{"formula": "CrCl3", "case": "ultrathin sheet", "xc": "HSE06", "calculated E_gap [eV]": 4.11}
{"formula": "ordered AlP0.25As0.75", "sg": "Cm, monoclinic", "case": "-1.5% biaxial strain in the (001) plane", "xc": "PBE0@PBE", "calculated E_gap [eV]": 2.90}
{"formula": "ordered Si0.5Ge0.5", "sg": "C2/c, monoclinic", "xc": "PBE", "calculated E_gap [eV]": 0.56, "expt.": "Si0.5Ge0.5 (alloy, amorphous): optical gap = 1.43 eV (film, hydrogenated a-Si,Ge:H, about 50 at.% Ge, magnetron sputtered, Tauc plot)"}
{"formula": "Ba2SbTaO6", "sg": "Fm-3m", "case": "at 2.5 GPa", "xc": "HSEsol", "calculated E_gap [eV]": 2.47}
{"formula": "W4Ti", "sg": "R-3m, rhombohedral", "xc": "SCAN", "calculated E_gap [eV]": 0.00}
{"formula": "Li2GeS3", "sg": "Cc, monoclinic", "xc": "HSE06", "calculated E_gap [eV]": 3.66}
{"formula": "Pb2HgGa2O6", "sg": "R-3m, rhombohedral", "xc": "HSE06@PBE", "calculated E_gap [eV]": 2.94}
{"formula": "TaP", "sg": "I41md", "xc": "LAK", "calculated E_gap [eV]": 0.00, "expt.": "band gap = 0 eV (metallic, no gap)"}
{"formula": "ZnAl2S4", "case": "ultrathin sheet", "xc": "HSEsol", "calculated E_gap [eV]": 0.00}
{"formula": "SiO2", "sg": "P6322, hexagonal", "case": "-0.75% biaxial strain in the (11-20) plane", "xc": "PBE", "calculated E_gap [eV]": 5.47, "expt.": "unstrained SiO2 (quartz, P3121): band gap = 9.0 eV (approximate)"}
{"formula": "ordered In0.5Al0.5N", "sg": "P3m1, trigonal", "xc": "PBE0", "calculated E_gap [eV]": 2.77, "expt.": "In0.5Al0.5N (alloy, wurtzite, P63mc): optical gap = 2.56 eV (film, sputtered on sapphire, degenerate n-type 10^20-10^21 cm-3, Burstein-Moss shifted)"}
{"formula": "SrNiO2", "sg": "Pnma, orthorhombic", "case": "on the lattice of SrZnO2", "xc": "PBE", "calculated E_gap [eV]": 0.00}
{"formula": "GaAs", "sg": "P63mc, hexagonal", "case": "on the lattice of GaP", "xc": "HSE06", "calculated E_gap [eV]": 1.71, "expt.": "unstrained GaAs (phase not stated): band gap = 1.43 eV (E0 gap)"}
{"formula": "Ge3Bi2Se3Te3", "sg": "C2/m, monoclinic", "xc": "HSE06", "calculated E_gap [eV]": 0.00}
{"formula": "KO3Br", "sg": "R3m", "case": "+3% shear strain between [0001] and [11-20]", "xc": "GW (G₀W₀@PBE)", "remark": "doubtful: the step to a band edge, which was taken from another method's bands, may not hold here", "calculated E_gap [eV]": 6.09}
{"formula": "Au3AsS3", "sg": "R3c, rhombohedral", "xc": "PBE0", "calculated E_gap [eV]": 2.67}
{"formula": "Cu2InAlO4", "sg": "P-3m1, trigonal", "case": "+0.8% biaxial strain in the (0001) plane", "xc": "HSE03", "calculated E_gap [eV]": 1.81}
{"formula": "Hf2SSe3", "sg": "P3m1", "xc": "LDA", "calculated E_gap [eV]": 0.26, "expt.": "Hf2SSe3 (alloy, P-3m1): band gap = 1.35 eV (300 K, optical absorption edge)"}
{"formula": "In2GaPAs2", "sg": "P3m1", "case": "+3% uniaxial strain along [0001]", "xc": "PBE", "calculated E_gap [eV]": 0.00}
{"formula": "HfTi2N3", "sg": "C2/m", "xc": "PBEsol", "calculated E_gap [eV]": 0.00}
{"formula": "SOD-MgO", "case": "-3% biaxial strain in the (001) plane, other dimensions held", "xc": "PBEsol", "calculated E_gap [eV]": 2.78, "expt.": "unstrained MgO (rock-salt, Fm-3m): band gap = 7.8 eV (approximate)"}
{"formula": "HfZrSn2S8", "sg": "Pm, monoclinic", "case": "+2% biaxial strain in the (001) plane, other dimensions held", "xc": "PBE+D3(BJ)", "calculated E_gap [eV]": 0.88}
{"formula": "TiO2", "sg": "P3221, trigonal", "xc": "PBEsol0", "calculated E_gap [eV]": 5.69, "expt.": "TiO2 (tetragonal): band gap = 3.1 eV"}
{"formula": "ordered SnS0.6Se1.4", "sg": "P3m1, trigonal", "case": "-1.5% biaxial strain in the (0001) plane", "xc": "r2SCAN+rVV10", "calculated E_gap [eV]": 0.85}
{"formula": "AsTe", "sg": "P63/mmc, hexagonal", "case": "started as wurtzite", "xc": "LDA", "calculated E_gap [eV]": 0.00}
{"formula": "Pb2ZrHfO6", "sg": "Cm, monoclinic", "xc": "RPBE", "calculated E_gap [eV]": 3.11}
{"formula": "Zr2NP", "sg": "R-3m, rhombohedral", "xc": "PBE", "calculated E_gap [eV]": 0.00}
{"formula": "ZrSe2", "sg": "P42/nmc, tetragonal", "xc": "B3PW91", "calculated E_gap [eV]": 1.55, "expt.": "ZrSe2 (1T, P-3m1): band gap = 1.2 eV"}
{"formula": "InScAl2N4", "sg": "Pm, monoclinic", "case": "on the lattice of InGaAl2N4", "xc": "PBEsol", "calculated E_gap [eV]": 2.21}
{"formula": "B2 LaAg", "xc": "SCAN", "calculated E_gap [eV]": 0.00, "expt.": "band gap = 0 eV (a metal, no gap)"}
{"formula": "FeCoNi", "sg": "P3m1, trigonal", "case": "+3% uniaxial strain along [0001], other dimensions held", "xc": "PBEsol", "calculated E_gap [eV]": 0.00}
{"formula": "Mg6Zn2CN", "sg": "P4/mmm, tetragonal", "case": "-1.6% biaxial strain in the (100) plane", "xc": "PBE", "calculated E_gap [eV]": 0.00}